DFT results

Crystal & Space group & System & expt. & Method & Mean atomic volume [A^3/atom] \\
\hline
Sr3SSe2 & P-3m1 & +1% uniaxial strain along [1-100] & - & HSE06 hybrid DFT & 30 \\
Y$_{4}$PdZn intermetallic & P4/mmm & - & - & DFT-LDA & 24 \\
RbK2ReO4 & I-4 & at 15 GPa & - & SevenNet-0 (machine-learned potential) & 15 \\
CdO & F-43m & - & CdO (Fm-3m): volume = 12.95 Å³/atom (diffraction) & WC & 16 \\